r2SCAN+U run on Sr0.1Ca0.9Ni4O8 (space group R-3m), chemically disordered alloy finished: mean Ca–O NN distance = 2.36 Å, mean Sr–O NN distance = 2.46 Å
r2SCAN+rVV10 run on LaFe (space group R-3m) finished: shortest Fe–Fe distance = 2.46 Å, shortest La–Fe distance = 2.93 Å
r²SCAN run on LuNi2Si2 (space group I4/mmm), (001) surface, outermost layer Lu, subsurface Si finished: work function Φ = 3.2 eV
r2SCAN+rVV10 with HSE06 band edges run on cubic ZnTe, Li(Zn), in the growth regime where the defect forms most readily finished: E_form (EF at midgap) = -0.19 eV
r²SCAN run on YbRh2Si2 (space group I4/mmm), (103) surface, outermost layer Rh, subsurface Si finished: specific surface energy = 1.6 J m-2
r²SCAN run on rocksalt BaO, v(Ba) (q = 0), Ba-rich limit finished: formation energy before geometry optimization = 8.27 eV
HSE run on SrTiO3 (space group P4mm), (100) surface, outermost layer TiO2, subsurface SrO, from the bulk band edges finished: E_vac − E_VBM = 7.0 eV; vs expt.: SrTiO3 (cubic perovskite, Pm-3m): ionisation energy 7.5 eV ((001) face, photoelectron spectroscopy)
r2SCAN+rVV10 with HSE06 band edges run on BaTb2S4 (space group Pnma), v(S), 4c site (0.48, 0.25, 0.28), most favorable growth conditions for this defect (remark: further charges may be stable) finished: formation energy (charge +2, Fermi level at VBM) = -2.76 eV, formation energy (charge +1, Fermi level at VBM) = -0.31 eV, formation energy (charge 0, Fermi level at VBM) = 2.23 eV
r²SCAN run on PuS (space group R-3m), (0001) surface, outermost layer a half-occupied layer of Pu, subsurface S finished: specific surface energy = 1.6 J m-2
r²SCAN run on K3NdV2O8 (space group P2_1/m), (10-1) surface, outermost layer KO3, subsurface KV, from the bulk band edges (remark: 4f levels left out) finished: EA = 1.8 eV
r2SCAN with HSE06 band edges run on In3GaN4 (space group Cm), v(N), 2a site at x = 0.43, y = 0, z = 0.1, in equilibrium with the competing phases the host would decompose into (remark: further charges may be stable) finished: formation energy (charge +1, Fermi level at VBM) = -0.49 eV, formation energy (charge 0, Fermi level at VBM) = 0.51 eV
r2SCAN+rVV10 run on InGeTe2 (space group R-3m), (0001) surface, ending in half a plane of In over Te finished: surface relaxation Δz of the outer In atoms (relative to the slab center, outward positive) = -0.06 Å